{"compound": "vacancy-ordered double perovskite Rb₂TeCl₆", "method": "GGA-PBEsol", "volume [Å^3/atom]": 29.6, "measured": "volume 29.77 Å³/atom (diffraction)"}
{"compound": "GaB₂N₂As", "space_group": "P3m1", "system": "pressure: 5 GPa", "method": "GGA-PBEsol", "volume [Å^3/atom]": 10.1}
{"compound": "Y₂Sc₄InN₇", "space_group": "R3m", "system": "+1% (112̄0) biaxial strain", "method": "GGA-PBE", "volume [Å^3/atom]": 12.8}
{"compound": "Ge₆SSe₂Te₃", "space_group": "C2/m", "system": "pressure: 3 GPa", "method": "vdW-DF-cx", "volume [Å^3/atom]": 23.3}